In the lab, Ga3AlN4 (alloy, P63mc) shows a band gap of 3.95 eV (film, 106 nm, 300 K, spectroscopic ellipsometry).
Q: What does PBE give for Ga3AlN4 (Pm)?
A: The calculated smallest valence-to-conduction band gap at the same k-point is 2.416 eV.

Q: What does HSE06 give for ScInGa2O6 (P-3m1) (+2% biaxial strain in the (0001) plane, other dimensions held)?
A: The calculated smallest valence-to-conduction band gap at the same k-point is 3.664 eV.